B₂NP (space group Pmn2₁), -0.75% uniaxial strain along [010] | hybrid DFT (HSE06) | computed E_g (direct): 1.738 eV
gallium(III) nitride, +1.2% uniaxial strain along [11-20] | evGW0@r²SCAN (remark: doubtful: the result may have an error that comes from the set-up or the analysis) | computed E_g (direct): 3.305 eV [lab value: unstrained GaN (2H, P63mc): band gap = 3.39 eV (300 K)]
GaAl5SbAs5 (space group P3m1), -3% biaxial strain in the (0001) plane | TPSSh | computed E_g (direct): 0.994 eV | E(ε) − E(0): 22.50 meV per atom | average in-plane stress (tensile positive): -5.166 GPa
SeTe₂ (space group P1), +0.5% biaxial strain in the (001) plane | HSE06+D3 | computed E_g (direct): 1.274 eV | E(ε) − E(0): 0.184 meV per atom | average in-plane stress (tensile positive): 0.218 GPa
BaPb₂Te₃ (space group P-3m1) | DFT (r2SCAN) | computed E_g (direct): 1.608 eV
ordered W₀.₅Mo₀.₅S₁.₅Se₀.₅ (space group P3m1) | Hartree-Fock | computed E_g (direct): 5.558 eV
Li₂PdH₄ (space group I4/mmm) | DFT (LDA) | computed E_g (direct): 2.010 eV
SrCaAgP (space group F-43m) | B3PW91 | computed E_g (direct): 0.875 eV
BaCd₂F₆ (space group Immm) | DD-r²SCANH | computed E_g (direct): 8.658 eV
Al₃PSb₂ (space group P3m1), -1.6% uniaxial strain along [0001] | LC-ωPBE | computed E_g (direct): 5.437 eV
Ba2SrBr6 (space group P-62m) | hybrid DFT (HSE06) | computed E_g (direct): 4.777 eV
BeZn₃Se₂Te₂ (space group Pmm2), at 3 GPa | hybrid DFT (HSE06) | computed E_g (direct): 2.509 eV
33R-carborundum, +1.5% biaxial strain in the (0001) plane | DD-RSH-CAM (remark: doubtful: the result may have an error that comes from the set-up or the analysis) | computed E_g (direct): 5.369 eV [lab value: unstrained SiC (3C, F-43m): smallest direct gap = 6.0 eV (298 K)]
Na2CdHfSe2Te2 (space group Fmm2) | DFT (PBEsol) | computed E_g (direct): 1.076 eV
cinnabar-type cadmium(II) telluride, +1.2% biaxial strain in the (10-10) plane | hybrid DFT (HSE06) | computed E_g (direct): 1.075 eV [lab value: unstrained CdTe (F-43m): band gap = 1.47 eV (direct)]
wurtzite zinc telluride, +2.4% shear strain between [11-20] and [0001] | WC | computed E_g (direct): 1.252 eV [lab value: ZnTe (P63mc): band gap = 2.3 eV (nanostructure, micro-photoluminescence of single nanowires at room temperature)]
HgZn2CdTe4 (space group Pm) | revPBE0 | computed E_g (direct): 1.895 eV
PbSiS₄ (space group I-4) | TASK | computed E_g (direct): 1.563 eV
CaMgS₂ (space group P4/mmm), +3.6% biaxial strain in the (001) plane | hybrid DFT (HSE06) | computed E_g (direct): 2.964 eV | E(ε) − E(0): 22.21 meV per atom | average in-plane stress (tensile positive): 4.395 GPa
CdZn₂STeSe (space group C2) | DFT (PBEsol) | computed E_g (direct): 0.820 eV
wurtzite gallium(III) arsenide (space group P6₃mc), +3% biaxial strain in the (11-20) plane | hybrid DFT (HSE06) | computed E_g (direct): 0.647 eV | E(ε) − E(0): 19.86 meV per atom | average in-plane stress (tensile positive): 4.436 GPa [lab value: unstrained GaAs (zincblende, F-43m): band gap = 1.43 eV]
Ti₂PtNiGe₂ (space group R3m) | AM05 | computed E_g (direct): 1.193 eV
BGa2As2Sb (space group P3m1) | LDA (VWN) | computed E_g (direct): 0.603 eV
LaYCu2O2Te2 (space group P4mm) | hybrid DFT (HSE06) | computed E_g (direct): 2.422 eV
Hf2GeSiO8 (space group Cmm2), on the lattice of Hf2SnSiO8 | DFT (PBEsol) | computed E_g (direct): 2.268 eV
YScIn2N4 (space group P4mm), -2% biaxial strain in the (001) plane | DFT (LDA) | computed E_g (direct): 0.507 eV
CdAgCl₃ (space group P-31m), on the lattice of MgAgCl3 | GW (G₀W₀@r²SCAN) | computed E_g (direct): 4.316 eV
ordered Ba₀.₅Ca₀.₅AgAs (space group P-3m1), +2% biaxial strain in the (11-20) plane, other dimensions held | hybrid DFT (HSE06) | computed E_g (direct): 0.310 eV | E(ε) − E(0): 7.140 meV per atom | average in-plane stress (tensile positive): 2.177 GPa
K₂PbSTe (space group P2₁/m), +2.4% shear strain between [100] and [010] | DFT (r2SCAN) | computed E_g (direct): 1.645 eV
In2GaP3 (space group I-4m2) | r²SCANh | computed E_g (direct): 1.730 eV
Sc2AsPSe8 (space group C2) | HSE06+D3(BJ) | computed E_g (direct): 1.222 eV
YAgO₂ (space group P6₃/mmc) | hybrid DFT (HSE06) | computed E_g (direct): 4.354 eV